Computed values

Formula	Symmetry	System	Method	Remark	Result	observed
Ge2InGaTe5	P3m1	+2% biaxial strain in the (0001) plane, other dimensions held	rev-vdW-DF2	-	energy relative to the unstrained cell 6.281 meV/atom; mean in-plane stress, positive in tension 1.751 GPa	-
alpha-CaF2	-	-	GW (G0W0 from PBE)	-	computed band gap 10.45 eV	band gap 11.8 eV
InAlAsSb	Pm	-	SevenNet-0 (machine-learned potential)	-	energy of formation -0.24 eV per atom	-
CuNi4GaSe8	F-43m	-1.5% biaxial strain in the (110) plane	DFT (PBEsol)	-	density 6.571 g/cm³; mean distance to the nearest neighbour 2.377 Å; shortest distance from Cu to its first shell of neighbours 2.367 Å; longest distance from Cu to its first shell of neighbours 2.375 Å	-
Al2PbSnO6	Pmm2	-	DFT (PBEsol)	doubtful	density of states within about 0.2 eV of the Fermi level 0.296 states/eV per atom	-
NaMnTi2F11	C2/m	-	r2SCAN meta-GGA	-	net moment 0.33 μB per atom	-
Sn2GeSiO8	I-4	-	DFT (PBE)	-	volume 10.4 Å³ per atom	-
Cd2MnZnTe4	Cm	+1% uniaxial strain along [100]	DFT (PBEsol)	-	largest spin moment on one atom 4.206 μB; energy relative to the unstrained cell 0.487 meV/atom; uniaxial stress, positive in tension 0.508 GPa	-
BaSi2	P6/mmm	at 0.5 GPa	DFT (PBE)	without LO-TO splitting	top optical phonon 396 cm⁻¹	BaSi2 (orthorhombic, Pnma): highest zone-centre phonon 486 cm⁻¹ (film, Raman microscopy)
hexagonal ReB2	-	at 4 GPa	r2SCAN meta-GGA	-	lattice constant a 2.895 Å; lattice constant c 7.452 Å; density 12.76 g/cm³; mean distance to the nearest neighbour 1.951 Å; shortest distance from Re to its first shell of neighbours 2.220 Å; longest distance from Re to its first shell of neighbours 2.250 Å	ReB2 (P63/mmc) at ambient pressure: a = 2.899, c = 7.475 Å (powder, 300 K, X-ray diffraction); ReB2 (hexagonal, P63/mmc) at ambient pressure: density 12.68 g/cm³ (theoretical density)
Ni3B	R-3c	-	PW91	-	lowest optical phonon at the zone centre (negative if imaginary) 81.76 cm⁻¹	-
RuIr	P4/mmm	+2.25% biaxial strain in the (001) plane	MACE-MPA-0 (machine-learned potential)	-	energy relative to the unstrained cell 28.59 meV/atom; mean in-plane stress, positive in tension 13.60 GPa	-
HfZr3O8	Amm2	-0.5% biaxial strain in the (010) plane	DFT (PBEsol)	-	volume 11.0 Å³ per atom	-
Ta2S5	C2/m	-	HSE06 hybrid DFT	-	computed smallest direct gap 0.666 eV	-
tetragonal BaC2	I4/mmm	-	HSE06@PBE	-	computed band gap 2.82 eV	-
LaNbO4	Pmc21	-	MACE-MPA-0 (machine-learned potential)	-	volume 14.0 Å³ per atom	LaNbO4 (C2/c): volume 13.85 Å³/atom (diffraction)